Computed values

| Formula | Symmetry | Case | observed | Method | Computed minimum direct band gap [eV] |
|---|---|---|---|---|---|
| ZrOS | P213, no. 198 | +2.25% biaxial strain in the (001) plane, other dimensions held | - | HSE06@PBE | 4.468 |
| HfSnO4 (hafnium tin oxide) | Cmmm, no. 65 | - | - | GW (G0W0 from PBE) | 3.716 |
| InAl2N3 (indium aluminum nitride) | Immm, no. 71 | - | - | DFT (PBEsol) | 2.490 |
| ordered Mg0.5Hg1.5GeSe4 | C2, no. 5 | -0.8% biaxial strain in the (001) plane | - | HSE06 hybrid DFT | 1.353 |
| gamma-Si3N4 | Fd-3m | - | band gap 4.8 eV (c (cubic)) | revPBE | 3.473 |
| ordered In0.5Al1.5O3 | Cm, no. 8 | - | - | HSE06@PBE | 5.296 |
| Sc4InAlN6 (scandium indium aluminum nitride) | C2/m, no. 12 | -1% uniaxial strain along [001] | - | r2SCAN meta-GGA | 1.400 |
| α-cristobalite SiO2 | - | - | SiO2 (P42/mnm): optical gap 8.75 eV (single crystal, 290 K, optical absorption threshold) | PBE0 | 8.118 |
| TiO2 (titanium oxide) | P42/nmc, no. 137 | at 4 GPa | TiO2 (anatase, I41/amd) at ambient pressure: smallest direct gap 3.5 eV | HSE06 hybrid DFT | 4.027 |
| ordered In0.5Ga0.5S0.5Se0.5 | - | freestanding sheet, +0.5% biaxial strain in its plane | - | PBE0@PBE | 3.181 |
| Li4GeCO6 | C2, no. 5 | - | - | r2SCAN meta-GGA | 5.152 |
| Zn5Se2Te3 | R3m | +1% biaxial strain in the (10-10) plane | - | DFT (PBE) | 0.401 |
| ordered Hf0.5Ti0.5O2 | P21212, no. 18 | - | - | r2SCAN meta-GGA | 3.137 |
| Mg3PbF8 | Cmmm | - | - | HSE06@PBE | 5.037 |
| PbZnS2 (lead zinc sulfide) | P-4m2, no. 115 | - | - | SCAN | 1.865 |
| In4PAs3 | P-43m | +0.8% uniaxial strain along [111] | - | HSE06 hybrid DFT | 0.386 |